First-principles data

brookite titanium dioxide, applied [100]–[001] shear of +2.25% / CHGNet 0.3.0 (machine-learned potential) (remark: without LO-TO splitting) / highest phonon wavenumber at q = 0 (without LO–TO splitting) 767 cm⁻¹ [lab value: unstrained TiO2 (rutile, P42/mnm): highest zone-centre phonon 826 cm⁻¹ (Raman)]